{"compound": "SnPb3Se2Te2", "space_group": "P4mm, No. 99", "system": "neutral tellurium-site vacancy (next to 6 Pb), 32-atom simulation cell", "method": "rVV10", "remark": "doubtful", "net spin moment of the cell [μB]": 0.221, "largest spin moment on one atom [μB]": 0.032}
{"compound": "paraguanajuatite (Bi2Se3)", "system": "scandium-for-bismuth substitution, Sc doping level: 12.5%", "method": "r2SCAN+rVV10", "calculated widest gap near the Fermi level [eV]": 1.045, "calculated gap between filled and empty levels [eV]": 1.045, "lab value": "Bi2Se3 (layered, ambient-pressure phase, R-3m): band gap = 0.16 eV (optical)"}
{"compound": "SnAg3La4", "space_group": "I4/mmm, No. 139", "system": "(100) slab, 13.5 Å slab", "method": "HSE06", "density of states within about 0.2 eV of the Fermi level [states/eV per atom]": 0.787}
{"compound": "PdNb2Si2", "space_group": "P4/mbm, No. 127", "method": "HISS", "calculated band gap [eV]": 0.00}
{"compound": "Mo2NbTaC2", "space_group": "P3m1, No. 156", "system": "neutral carbon-site vacancy (next to 3 Mo and 3 Ta), 24-atom cell, chemical potentials of the pure elements", "method": "BLYP", "remark": "doubtful: it includes the strain energy of another functional's geometry", "formation energy [eV]": 2.12}
{"compound": "Co2B", "space_group": "I4/mcm, No. 140", "method": "r2SCAN", "lattice constant a [Å]": 4.921, "lattice constant c [Å]": 4.261, "lab value": "a = 5.02, c = 4.22 Å (tetragonal CuAl2-type)"}
{"compound": "AlGa5InAs7", "space_group": "R3m, No. 160", "system": "neutral gallium-site vacancy (site 2 of 5), 42-atom cell, chemical potentials of the pure elements", "method": "AM05", "remark": "doubtful: it includes the strain energy of another functional's geometry", "formation energy [eV]": 3.34}
{"compound": "AgY4La", "space_group": "P4/mmm, No. 123", "system": "palladium-for-silver substitution, 1/4 substitution", "method": "PBEsol", "density of states within about 0.4 eV of the Fermi level [states/eV per atom]": 1.391}
{"compound": "wurtzite-derived Mg2PN3", "system": "antimony-for-magnesium substitution, Sb doping level: 25%", "method": "PBEsol", "remark": "doubtful: the moment doesn't fit the electron count, so bands are partly filled on this k-mesh", "net spin moment of the cell [μB]": 0.711, "largest spin moment on one atom [μB]": 0.122}
{"compound": "HfMg2O4", "space_group": "C2/m, No. 12", "method": "SevenNet-0 (machine-learned potential)", "volume [Å³ per atom]": 13.1}
{"compound": "GeAs2Te4", "space_group": "R-3m, No. 166", "method": "HISS", "calculated band gap [eV]": 0.56}
{"compound": "Pb4Sn4S2Te5Se", "space_group": "P2/m", "method": "r2SCAN", "mean distance from Se to its 6 nearest neighbours [Å]": 3.063, "mean distance from Te to its 6 nearest neighbours [Å]": 3.198}
{"compound": "Sn2Ta", "space_group": "P6222, No. 180", "system": "(0001) slab, 7.4 Å slab", "method": "r2SCAN", "density of states within about 0.2 eV of the Fermi level [states/eV per atom]": 1.052}
{"compound": "Hf2PtNiSi2", "space_group": "R3m", "system": "(11-20) surface, 6.3 Å film", "method": "HSE06", "remark": "doubtful: the run may have ended in a false, metastable or unconverged electronic or spin state", "calculated band gap [eV]": 0.00}
{"compound": "RhSbS3", "space_group": "P21/m, No. 11", "system": "two-dimensional crystal, 3L", "method": "rVV10", "remark": "doubtful: the gap is so narrow that the bands may be crossed or inverted", "calculated smallest direct gap [eV]": 0.578}
{"compound": "Cu2AgCa2", "space_group": "C2/c, No. 15", "system": "(100) slab, 14.2 Å slab", "method": "HISS", "work function [eV]": 2.74}
{"compound": "Hf3ZrRh2", "space_group": "P4/mmm", "system": "(110) surface, 9.2 Å film", "method": "PET-OMAD-S (machine-learned potential)", "surface energy [J/m²]": 1.57}
{"compound": "Bi2Ca2RbCs", "space_group": "P4mm, No. 99", "system": "neutral rubidium-site vacancy, 24-atom simulation cell", "method": "SOGGA11-X", "net spin moment of the cell [μB]": 1, "largest spin moment on one atom [μB]": 0.319}
{"compound": "AlAcS3", "space_group": "C2/m, No. 12", "system": "tellurium-for-sulfur substitution (next to 2 Al), 1/18 substitution", "method": "r2SCAN", "lattice constant a [Å]": 12.22, "lattice constant b [Å]": 9.035, "lattice constant c [Å]": 4.567, "mean distance from the doped site to its 2 nearest neighbours [Å]": 2.565, "change in volume per atom [%]": 2.346}
{"compound": "BiAlO3", "space_group": "Pcca", "system": "(001) surface, 9.8 Å film", "method": "PBEsol", "calculated smallest direct gap [eV]": 2.068}
{"compound": "Al2GaMg2", "space_group": "P2/m, No. 10", "system": "(001) slab, 20.7 Å slab", "method": "r2SCAN", "remark": "doubtful", "surface energy [J/m²]": 0.98}
{"compound": "Al6As5Sb", "space_group": "Pmm2", "system": "neutral As-on-Sb antisite, 48-atom cell", "method": "HSE12", "calculated widest gap near the Fermi level [eV]": 1.995, "calculated gap between filled and empty levels [eV]": 1.995}
{"compound": "Ni5Pd2Fe2", "space_group": "C2/m, No. 12", "method": "EAM (force field)", "bulk modulus [GPa]": 148}
{"compound": "TaKN2", "space_group": "I-42d, No. 122", "method": "r2SCAN", "hole mass (harmonic mean over directions) [m_e]": 0.968}
{"compound": "NbTa2Hf3C6", "space_group": "P-1, No. 2", "method": "HISS", "density of states within about 0.4 eV of the Fermi level [states/eV per atom]": 0.213}
{"compound": "SnSrF6", "space_group": "R-3, No. 148", "system": "indium-for-tin substitution, 1/4 substitution", "method": "BEEF-vdW", "remark": "doubtful: it includes the strain energy of another functional's geometry", "substitution energy [eV]": 3.55}
{"compound": "GeSiCSn", "space_group": "Pm, No. 6", "system": "neutral germanium-site vacancy (next to 1 Si and 3 Sn), 32-atom cell, chemical potentials of the pure elements", "method": "r2SCAN", "formation energy [eV]": -0.15}
{"compound": "TaMo2VS8", "space_group": "P-6m2, No. 187", "system": "neutral tantalum-on-molybdenum antisite defect, 36-atom simulation cell", "method": "HSE06+D3(BJ)", "density of states within about 0.4 eV of the Fermi level [states/eV per atom]": 0.246, "spin polarisation near the Fermi level [%]": 5.71, "net spin moment of the cell [μB]": 3.032, "largest spin moment on one atom [μB]": 1.166}
{"compound": "AlNb2Sb3", "space_group": "P-4m2, No. 115", "system": "bismuth-for-antimony substitution (8-fold site), 1/24 substitution", "method": "PBEsol", "substitution energy [eV]": 1.09}
{"compound": "NiHfGe", "space_group": "Pnma, No. 62", "system": "(010) slab, 3.8 Å slab", "method": "HSE06", "remark": "doubtful", "electron affinity [eV]": 4.29}
{"compound": "GaYI4", "space_group": "C2/m, No. 12", "method": "TASK", "hole mass (harmonic mean over directions) [m_e]": 0.555}
{"compound": "CuNpCsS3", "space_group": "Cmcm, No. 63", "method": "MACE-MPA-0 (machine-learned potential)", "formation energy [eV per atom]": -1.20}